formula & symmetry & system & theory & remark & result & lab value \\
\hline
MoOS & P4/nmm, #129 & - & PBE & - & density 5.151 g/cm³; mean distance to the nearest neighbour 2.262 Å; lattice constant a 3.243 Å; lattice constant c 8.828 Å; mean distance from the Mo site to its 4 nearest neighbours 2.091 Å & - \\
Zr$_{3}$VC$_{4}$ & Pm$\bar{3}$m, #221 & biaxially strained by +1% in the (110) plane & r2SCAN & - & density 6.275 g/cm³; mean distance to the nearest neighbour 2.304 Å; shortest distance from Zr to its first shell of neighbours 2.304 Å; longest distance from Zr to its first shell of neighbours 2.322 Å; strain normal to the (110) plane -0.495 % & - \\
K$_{2}$BiNbO$_{6}$ & Fm$\bar{3}$m, #225 & - & PBEsol & - & density 5.837 g/cm³; mean distance to the nearest neighbour 2.169 Å; lattice constant a 8.152 Å; mean distance from the Bi site to its 6 nearest neighbours 2.101 Å & - \\
ScBN$_{2}$ & Pmma, #51 & - & rev-vdW-DF2 & - & density 3.480 g/cm³; mean distance to the nearest neighbour 1.616 Å; lattice constant a 4.824 Å; lattice constant b 2.845 Å; lattice constant c 5.827 Å; mean distance from the Sc site to its 3 nearest neighbours 2.049 Å & - \\
Zn$_{4}$SeO$_{7}$ & F$\bar{4}$3m, #216 & - & LDA & - & density 5.199 g/cm³; mean distance to the nearest neighbour 1.847 Å; lattice constant a 8.331 Å; mean distance from the Se site to its 6 nearest neighbours 1.855 Å & - \\
HfTi$_{3}$ & P$\bar{6}$m2, #187 & - & PBEsol & - & density 7.411 g/cm³; mean distance to the nearest neighbour 2.863 Å; lattice constant a 2.983 Å; lattice constant c 9.366 Å; mean distance from the Ti site to its 12 nearest neighbours 2.931 Å & - \\
CuScTe$_{2}$ & R$\bar{3}$m, #166 & - & PBE & - & density 6.192 g/cm³; mean distance to the nearest neighbour 2.876 Å; lattice constant a 4.106 Å; lattice constant c 20.04 Å; mean distance from the Sc site to its 6 nearest neighbours 2.950 Å & - \\
TaSbO$_{5}$ & Pm, #6 & - & PBE & - & density 6.427 g/cm³; mean distance to the nearest neighbour 1.938 Å; lattice constant a 3.895 Å; lattice constant b 3.863 Å; lattice constant c 6.817 Å; β of the conventional cell 105.4 ° & - \\
In$_{4}$SeS$_{3}$ & P3m1, #156 & - & PBE+D3(BJ) & - & density 4.856 g/cm³; mean distance to the nearest neighbour 2.565 Å; lattice constant a 3.917 Å; lattice constant c 16.33 Å; mean distance from the In site to its 4 nearest neighbours 2.623 Å & - \\
Ga$_{4}$SbAs$_{3}$ & P$\bar{4}$3m, #215 & - & r2SCAN & - & density 5.359 g/cm³; mean distance to the nearest neighbour 2.493 Å; lattice constant a 5.787 Å; mean distance from the Ga site to its 4 nearest neighbours 2.507 Å & - \\
δ′-niobium nitride & P6$_{3}$/mmc, #194 & P63/mmc starting geometry (form 2) & PBE & - & density 8.335 g/cm³; mean distance to the nearest neighbour 2.209 Å; lattice constant a 2.976 Å; lattice constant c 5.553 Å; shortest distance from Nb to another atom 2.209 Å & a = 2.967, c = 5.538 Å (diffraction); NbN (NaCl type, Fm-3m): density 8.4 g/cm³ \\
InCrO$_{3}$ & Pna2$_{1}$, #33 & AFM stacking of FM (001) layers & PBE & - & density 6.582 g/cm³; mean distance to the nearest neighbour 2.023 Å & - \\
GaInN2 & P3m1 & - & PBEsol & - & density 6.586 g/cm³; mean distance to the nearest neighbour 1.993 Å; lattice constant a 3.354 Å; lattice constant c 5.501 Å; mean distance from the In site to its 4 nearest neighbours 2.120 Å & - \\
nickel (Ni) & Im$\bar{3}$m, #229 & - & PBE & - & density 8.889 g/cm³; mean distance to the nearest neighbour 2.424 Å; lattice constant a 2.799 Å; mean distance from the Ni site to its 8 nearest neighbours 2.424 Å & Ni (bcc, Im-3m): a = 2.82 Å (film, for GaAs(001), epitaxial on GaAs(001), grown at 170 K); Ni (ccp, Fm-3m): density 8.908 g/cm³ (293 K) \\
YScSi$_{2}$O$_{7}$ & C2/c, #15 & C2 ordering, 33% unlike pairs & r2SCAN & - & density 3.709 g/cm³; mean distance to the nearest neighbour 1.722 Å; lattice constant a 10.27 Å; lattice constant b 8.786 Å; lattice constant c 6.717 Å; β of the conventional cell 116.9 ° & - \\
HfSSe & P3m1, #156 & - & PBE+D3(BJ) & - & density 7.007 g/cm³; mean distance to the nearest neighbour 2.579 Å; lattice constant a 3.656 Å; lattice constant c 5.927 Å; mean distance from the Hf site to its 6 nearest neighbours 2.601 Å & - \\
stishovite (SiO2) & P42/mnm & - & PBEsol & - & density 4.180 g/cm³; mean distance to the nearest neighbour 1.774 Å; lattice constant a 4.210 Å; lattice constant c 2.693 Å; mean distance from the Si site to its 6 nearest neighbours 1.790 Å & density 4.28 g/cm³ (stishovite, 298 K, crystallographic), a = 4.18, c = 2.65 Å (stishovite, 298 K) \\
TaIrCoAl & P4mm & - & PBEsol & - & density 14.08 g/cm³; mean distance to the nearest neighbour 2.544 Å; lattice constant a 2.845 Å; lattice constant c 6.688 Å; mean distance from the Ir site to its 14 nearest neighbours 2.821 Å & - \\
Ni$_{2}$AlSe$_{2}$ & I4/mmm, #139 & - & PBE & - & density 5.673 g/cm³; mean distance to the nearest neighbour 2.533 Å; lattice constant a 3.702 Å; lattice constant c 12.91 Å; mean distance from the Al site to its 8 nearest neighbours 3.137 Å & - \\
cotunnite-type CaH2 & Pnma & - & PBEsol & - & density 2.040 g/cm³; mean distance to the nearest neighbour 2.269 Å; lattice constant a 5.808 Å; lattice constant b 3.532 Å; lattice constant c 6.682 Å; mean distance from the Ca site to its 9 nearest neighbours 2.373 Å & density 1.9 g/cm³ (298 K), a = 5.925, b = 3.581, c = 6.776 Å (diffraction, on the paper's own axes) \\
CdCoO$_{2}$ & R3m, #160 & - & PBE & not the ground state & density 5.926 g/cm³; mean distance to the nearest neighbour 2.018 Å; lattice constant a 3.393 Å; lattice constant c 17.15 Å; mean distance from the Co site to its 4 nearest neighbours 2.008 Å & - \\
Al$_{3}$P$_{2}$As & Imm2, #44 & - & PBE & - & density 2.777 g/cm³; mean distance to the nearest neighbour 2.398 Å; lattice constant a 3.947 Å; lattice constant b 11.84 Å; lattice constant c 5.576 Å; mean distance from the Al site to its 4 nearest neighbours 2.416 Å & - \\
TaPd5 & F-43m & - & PBE & - & density 12.32 g/cm³; mean distance to the nearest neighbour 2.718 Å; lattice constant a 7.271 Å; mean distance from the Ta site to its 16 nearest neighbours 3.048 Å & - \\
Hf$_{2}$SnNbO$_{8}$ & Amm2, #38 & - & PBEsol & - & density 8.659 g/cm³; mean distance to the nearest neighbour 2.045 Å; lattice constant a 3.567 Å; lattice constant b 7.194 Å; lattice constant c 10.41 Å; mean distance from the Sn site to its 8 nearest neighbours 2.318 Å & - \\